Calculated properties

DFT-PBEsol gives ReV3 in Cmmm a V/N of 13.2 Å3/atom.
SG4 gives CdFrCl3 in Pm-3m (+1.5% [110]/[001] shear strain) a computed E_gap of 1.71 eV.
DFT-PBEsol predicts that Sn2Al3CuZr3 in P-62m (remark: doubtful: the average over energy may be far from the value at the Fermi level itself, and can even change the other way) has a density of states N(E) averaged over approximately EF ± 0.2 eV of 0.242 states/eV per atom.
DFT-PBEsol predicts that AlTa2 in I4/mmm (remark: without LO-TO splitting) has a top zone-centre optical mode of 309 cm⁻¹.
HLE17 predicts that MoSrF6 in P312 has a net magnetic moment μ of 0.25 μB/atom.
DFT-r2SCAN gives CuLaP in I41md a density of states N(E) averaged over approximately EF ± 0.2 eV of 0.631 states/eV per atom, an unscreened plasma energy averaged over polarisation directions of 2.917 eV, a basal-plane Drude plasma energy ħω_p of 3.049 eV, a Drude plasma energy ħω_p along the c axis of 2.635 eV, an orientationally averaged ρλ figure of merit of 19.59 10⁻¹⁶ Ω m² and an in-plane ρ0 × λ (⊥ c) of 18.38 10⁻¹⁶ Ω m².
WC predicts that YMg3 in Pm-3m (remark: without LO-TO splitting) has a top zone-centre optical mode of 229 cm⁻¹.
DFT-PBEsol gives Al2Mo3V3C4 in P3m1 a density of states N(E) averaged over approximately EF ± 0.4 eV of 0.644 states/eV per atom, a modulus of rigidity (Hill average) of 140.2 GPa, a Young's modulus (Voigt–Reuss–Hill average) of 347.1 GPa, an elastic tensor component C11 of 415.0 GPa, an elastic tensor component C12 of 131.4 GPa and an elastic tensor component C13 of 133.0 GPa.
DFT-r2SCAN predicts that OsYH6 in R-3m has a density ρ of 6.938 g/cm3, a mean nearest-neighbor separation of 1.787 Å, a lattice parameter along the a axis of 4.565 Å, a lattice parameter c of 11.35 Å and a mean bond length between the Y site and its 12 nearest neighbours of 2.500 Å.
GW (G₀W₀@HSE06) predicts that Cd3BeS4 in I-42m (with the lattice vectors of BeCd3Se4) has a computed minimum direct band gap of 2.628 eV.
DFT-PBEsol predicts that ordered Sn0.25Si0.75 in Cmcm has a modulus of rigidity (Hill average) of 46.38 GPa, a Young's modulus (Voigt–Reuss–Hill average) of 115.5 GPa, a Poisson's ratio νH in the Hill approximation of 0.246, a Vickers hardness (empirical model) of 7.003 GPa and a speed of sound (longitudinal, polycrystalline) of 6.160 km s⁻¹.
SG4 predicts that AuIr5 in P4/mmm has a bulk modulus B of 336 GPa.
GW (G₀W₀@r2SCAN) gives KLaAg2I6 in R3 a computed minimum direct band gap of 3.780 eV.
PET-OMAD-S (machine-learned potential) gives Ruddlesden-Popper barium orthostannate in I4/mmm (uniaxial strain ε = -0.5% along [001]) a V/N of 16.2 Å3/atom. Experimentally, unstrained Ba2SnO4 (I4/mmm) has a volume of 16.17 Å³/atom (diffraction).
SevenNet-l3i5 (machine-learned potential) predicts that Sn3Ba2O8 in C2/m ((001) in-plane biaxial strain of -0.75%) (remark: without LO-TO splitting) has a top zone-centre optical mode of 582 cm⁻¹.
PBEsol+D3(BJ) gives orthorhombic SiS2 in Ibam (remark: doubtful: it relaxed to a cell whose proportions differ from the given one's by over 8%) a lowest optical-branch frequency at the BZ center (negative for an imaginary mode) of 89.57 cm⁻¹.
WC gives ordered ZnSiP0.5As1.5 in C2 a V/N of 21.1 Å3/atom.
DFT-r2SCAN gives Zn4HgCdTe6 in P3m1 a CBM effective mass of 0.09 m_e.
SG4 gives Au2CuSn in R3m (-1% biaxial strain in the (10-10) plane) a density of states N(E) averaged over approximately EF ± 0.2 eV of 0.344 states/eV per atom, an average electron speed at the Fermi level of 9.625 10⁵ m/s and a mean biaxial stress (tension positive) of -0.333 GPa.
HSE12s gives Ag3Ir2 in R-3m a V/N of 15.7 Å3/atom.
LMBJ gives Y2B2O4SeS in Cm a CBM effective mass of 2.36 m_e.
DFT-r2SCAN predicts that Ag5Hf in P4/mmm ((001) in-plane biaxial strain of -1%) has a lattice parameter along the a axis of 2.932 Å, a lattice parameter c of 12.46 Å, a density ρ of 11.13 g/cm3, a mean nearest-neighbor separation of 2.906 Å, a shortest Ag–neighbor distance in the first coordination shell of 2.895 Å and a longest Ag bond length in the first coordination shell of 3.001 Å.
DFT-HSE06 predicts that SnHfSe2Te2 in C2/m has a computed E_gap of 0.00 eV.
RS-DDH gives In3AsS3 in Cm (uniaxial strain ε = +1.5% along [001]) a computed E_gap of 1.18 eV.
DFT-HSE06 gives TaNb2V2N5 in P3m1 a computed E_gap of 0.00 eV.
SCAN gives W3NiTiHf in R3m a density of states N(E) averaged over approximately EF ± 0.4 eV of 1.022 states/eV per atom.
HISS predicts that PdLaSi in P63/mmc has a computed E_gap of 0.00 eV.
vdW-DF3-opt1 gives Ga2AgMo in P4/mmm a V/N of 15.3 Å3/atom.
DFT-PBEsol gives CuRhIrTi in F-43m a bulk modulus B of 239 GPa.
DFT-PBEsol gives BiCu3S4 in I-42m a density of states N(E) averaged over approximately EF ± 0.4 eV of 0.578 states/eV per atom.
DFT-r2SCAN predicts that Ni2CuZn5 in I4/mmm has a formation energy of -0.16 eV/atom.
DFT-PBEsol gives Zn4Cu3Au in P4/mmm (+4.5% [100]/[001] shear strain) a computed E_gap of 0.00 eV.